Simulation summary

* CuHgZn2InS5 (P1): r2SCAN calculated density 5.21 g/cm³, decomposition energy ΔEd (compound minus competing phases) 16 meV per atom, atomization energy per atom 3.11 eV atom⁻¹
* Ca3SnS4 (Pm-3m): r2SCAN formation energy per atom -1.94 eV atom⁻¹
* BaLaPd2 (P2_1/m): r2SCAN V/N 27.8 Å^3/atom
* Gd2O3 (R-3c): r2SCAN average surface energy γ_avg of the Wulff particle 1.18 J/m2, percentage area of the main crystallographic form in the equilibrium habit 56 %, ECS flatness 1, elongation of the equilibrium crystal habit 1.04, ECS sphericity 0.93, energy of formation of a 5 nm nanocrystal -3.528 eV atom⁻¹
* Si (P2/m): HSE06 calculated minimum vertical gap between the valence and conduction bands 1.04 eV [measured: Si (phase not stated): smallest direct gap 3.4 eV (4.2 K, at the Γ point)]
* Rb2Ge2Se5 (I-42m): r2SCAN+rVV10 magnetic moment per atom 0.00 μ_B/atom
* CsYSe2 (P6_3/mmc): r2SCAN formation energy per atom -2.03 eV atom⁻¹
* KSr7V4O16TeI (Cm): r2SCAN magnetic moment per atom 0.00 μ_B/atom
* CaMg3Pt2Ga2 (P3m1): PBEsol formation energy per atom -0.64 eV atom⁻¹
* BaCaPd3PtTl2In2(100) (Pm): PBEsol E_surf 0.74 J/m2
* Nb12SnSi5C6 (P-62m): r2SCAN magnetic moment per atom 0.00 μ_B/atom
* CrRu3 (P63/mmc), (20-21) surface: r2SCAN electron work function 4.69 eV
* GeSi3As (P-3m1): r2SCAN+D4 calculated Eg 0.00 eV
* NiPtSn2 (P-3m1): r2SCAN K0 134 GPa
* BaLa2ZnO5 (I4/mcm): HSE06 V/N 15.3 Å^3/atom [measured: volume 15.38 Å³/atom (diffraction)]
* LiSr3CdAsS3(10-17) (R3m): r2SCAN E_surf 0.46 J/m2